Simulation summary

r²SCAN run on Ti10ON (P-1), uniaxial strain ε = -1% along [001] finished: near-Fermi-level density of states (DOS, window half-width ≈ 0.4 eV) = 0.761 states/eV per atom, strain energy = 0.888 meV per atom, uniaxial stress (+ tensile, − compressive) = -2.048 GPa
PBEsol run on In3Ga3N3PAs2 (P1), at 1.5 GPa finished: near-Fermi-level density of states (DOS, window half-width ≈ 0.4 eV) = 0.185 states/eV per atom
GFN1-xTB (tight binding) run on Ge10SiC (Cm), pressurized to 1 GPa finished: near-Fermi-level density of states (DOS, window half-width ≈ 0.4 eV) = 0.119 states/eV per atom
rVV10 run on Mo2Ta2S3Te5 (P3m1), in the Mo2V2S3Te5 lattice finished: near-Fermi-level density of states (DOS, window half-width ≈ 0.4 eV) = 0.484 states/eV per atom, spin polarisation in the vicinity of the Fermi level = -3.88 %, largest local magnetic moment (spin contribution) = 0.246 μB
r2SCAN+rVV10+SOC run on Sr2AgHgBi2 (P3m1) finished: near-Fermi-level density of states (DOS, window half-width ≈ 0.4 eV) = 0.232 states/eV per atom
r²SCAN run on Sc3PSe2 (C2/c) finished: near-Fermi-level density of states (DOS, window half-width ≈ 0.4 eV) = 0.437 states/eV per atom
OFR2 run on BaPdSi (P2_13) finished: near-Fermi-level density of states (DOS, window half-width ≈ 0.4 eV) = 0.337 states/eV per atom
OFR2 run on Nb3Cr5C4 (P4mm), spin polarization neglected finished: near-Fermi-level density of states (DOS, window half-width ≈ 0.4 eV) = 0.711 states/eV per atom
optPBE-vdW run on Mg2Hg2Zn3CuS8 (Pm) finished: near-Fermi-level density of states (DOS, window half-width ≈ 0.4 eV) = 0.308 states/eV per atom
r²SCAN run on Sc6Ru4FeCo (P4/mmm), uniaxial strain ∥ [100]: +3%, transverse dimensions constant finished: near-Fermi-level density of states (DOS, window half-width ≈ 0.4 eV) = 0.706 states/eV per atom, spin polarisation in the vicinity of the Fermi level = -27.90 %, largest local magnetic moment (spin contribution) = 2.836 μB
AM05 run on CoNi4Ru2Si4 (P3m1) finished: near-Fermi-level density of states (DOS, window half-width ≈ 0.4 eV) = 0.747 states/eV per atom
PBEsol run on Ti3VO8 (Immm), +1.5% biaxial strain parallel to (100), zero out-of-plane strain finished: near-Fermi-level density of states (DOS, window half-width ≈ 0.4 eV) = 0.314 states/eV per atom, spin polarisation in the vicinity of the Fermi level = 79.34 %, largest local magnetic moment (spin contribution) = 0.835 μB, strain energy = 6.142 meV per atom, mean in-plane stress σ∥ (positive = tensile) = 6.627 GPa
r²SCAN run on Sr2Fe3O3S2 (Pbam) finished: near-Fermi-level density of states (DOS, window half-width ≈ 0.4 eV) = 0.268 states/eV per atom, spin polarisation in the vicinity of the Fermi level = -55.50 %, largest local magnetic moment (spin contribution) = 3.494 μB; vs experiment: ordered moment 3.6 μB (for Fe, 2 K, neutron powder diffraction)
WC run on pyrochlore Lu2V2O7 (Fd-3m), spins ferromagnetic finished: near-Fermi-level density of states (DOS, window half-width ≈ 0.4 eV) = 0.480 states/eV per atom, spin polarisation in the vicinity of the Fermi level = 98.23 %, largest local magnetic moment (spin contribution) = 0.983 μB; vs experiment: Lu2V2O7 (Fd-3m): ordered moment 0.95 μB (powder, for V, 5 K, SQUID saturation moment per V)
HSE06 run on Mg2Ta3O8 (C2/m) (remark: doubtful: a missing or small moment may come from starting with too little spin, or none) finished: near-Fermi-level density of states (DOS, window half-width ≈ 0.4 eV) = 0.117 states/eV per atom
r2SCAN+D3(BJ)-ATM run on NbAlRu (Pmma) finished: near-Fermi-level density of states (DOS, window half-width ≈ 0.4 eV) = 0.632 states/eV per atom
r2SCAN+rVV10 run on W2TiMoTe8 (P3m1) finished: near-Fermi-level density of states (DOS, window half-width ≈ 0.4 eV) = 0.230 states/eV per atom
OFR2 run on NbTiSn2Se8 (C2/m) finished: near-Fermi-level density of states (DOS, window half-width ≈ 0.4 eV) = 0.421 states/eV per atom
r²SCAN run on Ti8MnWCo2 (C2/m), under +4.5% shear between [100] and [010] finished: near-Fermi-level density of states (DOS, window half-width ≈ 0.4 eV) = 1.204 states/eV per atom, strain energy = 8.196 meV per atom, shear stress = 3.983 GPa
v2-sregTM run on Ti5VFe6 (Immm) finished: near-Fermi-level density of states (DOS, window half-width ≈ 0.4 eV) = 0.755 states/eV per atom, largest local magnetic moment (spin contribution) = 0.023 μB
SCAN+rVV10 run on TaSn2PtS8 (P2/m), (001) biaxial strain, ε = +0.5% (remark: doubtful: the average over energy may be far from the value at the Fermi level itself, and can even change the other way) finished: near-Fermi-level density of states (DOS, window half-width ≈ 0.4 eV) = 0.233 states/eV per atom
PBEsol run on MnNi14Sn (P4/mmm) finished: near-Fermi-level density of states (DOS, window half-width ≈ 0.4 eV) = 1.356 states/eV per atom, spin polarisation in the vicinity of the Fermi level = -40.98 %, largest local magnetic moment (spin contribution) = 3.177 μB
mTASK run on SrFeCr2O8 (P-3m1), uniaxial strain ε = +2% along [11-20] finished: near-Fermi-level density of states (DOS, window half-width ≈ 0.4 eV) = 0.268 states/eV per atom, spin polarisation in the vicinity of the Fermi level = -99.96 %, largest local magnetic moment (spin contribution) = 4.127 μB
r²SCAN run on NbTe2 (P63/mmc), +2% biaxial strain in the (0001) plane, other dimensions held finished: near-Fermi-level density of states (DOS, window half-width ≈ 0.4 eV) = 0.667 states/eV per atom
WC run on ZrMo6P4 (P-6m2) finished: near-Fermi-level density of states (DOS, window half-width ≈ 0.4 eV) = 0.715 states/eV per atom
SG4 run on ScAuAl (P-62c), +1.6% biaxial strain parallel to (10-10), zero out-of-plane strain finished: near-Fermi-level density of states (DOS, window half-width ≈ 0.4 eV) = 0.479 states/eV per atom, mean in-plane stress σ∥ (positive = tensile) = 3.829 GPa
PBEsol run on KBaMo6Se6 (P-6), on the lattice of KBaMo6Te6 finished: near-Fermi-level density of states (DOS, window half-width ≈ 0.4 eV) = 0.453 states/eV per atom
BEEF-vdW run on MgMnRu2 (R-3m), (0001) biaxial strain, ε = +3% finished: near-Fermi-level density of states (DOS, window half-width ≈ 0.4 eV) = 1.114 states/eV per atom, largest local magnetic moment (spin contribution) = 2.571 μB
AM05 run on CrV2MoN4 (P-3m1), ordered P-3m1 structure with 18% unlike-atom pairs finished: near-Fermi-level density of states (DOS, window half-width ≈ 0.4 eV) = 0.393 states/eV per atom
HSE06 run on Ga5Sb3N7As (P3m1), on the lattice of Ga5Al3N7As finished: near-Fermi-level density of states (DOS, window half-width ≈ 0.4 eV) = 0.115 states/eV per atom
r²SCAN run on MnIn12 (Im-3), pressurized to 1 GPa finished: near-Fermi-level density of states (DOS, window half-width ≈ 0.4 eV) = 0.461 states/eV per atom, spin polarisation in the vicinity of the Fermi level = -15.87 %, largest local magnetic moment (spin contribution) = 4.030 μB
HISS run on FePdSe4 (P2_1/c) finished: near-Fermi-level density of states (DOS, window half-width ≈ 0.4 eV) = 0.349 states/eV per atom